Computed values

rev-vdW-DF2 run on AgCNO [Cmcm] finished: atomic volume = 16.0 Å³ per atom
r2SCANh, of the electrons alone, at long wavelengths run on LaZrSbO₆ [Pna2₁, orthorhombic] finished: refractive index n = 2.002, birefringence magnitude = 0.040
r2SCAN+rVV10 run on CsAgTe₃ [C2/c, monoclinic] finished: ΔHf = -0.47 eV/atom
r2SCAN run on V₅Mo [P3̄m1, trigonal] finished: ΔHf = -0.06 eV/atom
G0W0@r2SCAN run on Nb2InC MAX phase [P63/mmc] finished: G0W0 electron lifetime at 2 eV = 6.4 fs, inelastic mean free path (IMFP) of 2 eV electrons from G₀W₀ = 2.2 nm, inelastic mean free path (IMFP) of 5 eV electrons from G₀W₀ = 0.8 nm, hot-hole lifetime at 2 eV (G0W0) = 8.6 fs, hot-hole inelastic mean free path λh at 2 eV from one-shot GW = 2.9 nm
r2SCAN+rVV10 run on CuSn₂Sb₃(112̄0) surface [P3m1, trigonal] finished: surface energy per unit area = 0.40 J m⁻²
r2SCAN, harmonic run on orthorhombic perovskite YInO₃ finished: r2SCAN wavenumber of the lowest Γ-point optical phonon (negative when imaginary) = 46 cm-1, largest vibrational wavenumber at the Brillouin-zone centre (r2SCAN, LO shift omitted) = 630 cm-1, ω_min at cell-doubling q-points (r2SCAN, negative if imaginary) = -30 cm-1, r2SCAN most negative phonon frequency (0 if no imaginary modes) = -30 cm-1, highest phonon frequency calculated with r2SCAN = 663 cm-1; vs experimental value: YInO3 (P63cm): highest zone-centre phonon = 611 cm⁻¹ (powder, 295 K, Raman)
r2SCAN run on BaZrTe₃(110) surface [Pnma, orthorhombic] finished: surface energy per unit area = 0.39 J m⁻²
r2SCAN run on Dy₃Ga₄ [Immm, orthorhombic] finished: ρ_calc = 8.12 g/cm3, ΔE vs. competing phases = 2 meV atom⁻¹, density of states at the Fermi level = 0.45 per eV per atom
strained cells' levels (r2SCAN, without spin-orbit coupling) run on Sc₂GeTe₄ [C2/m, monoclinic], temperature: 300, bands: hse06, carriers: holes, doping: 19 finished: valence-band deformation potential = 1.4 eV
r2SCAN run on Nb2S [C2/m] finished: ΔHf = -0.78 eV/atom
G0W0@r2SCAN run on SrInBi [P4/nmm], start: r²SCAN finished: G0W0 electron lifetime at 2 eV = 7.0 fs, inelastic mean free path (IMFP) of 2 eV electrons from G₀W₀ = 5.7 nm, hot-hole lifetime at 2 eV (G0W0) = 1.2 fs, hot-hole inelastic mean free path λh at 2 eV from one-shot GW = 0.5 nm, inelastic mean free path (IMFP) of 5 eV electrons from G₀W₀ = 1.5 nm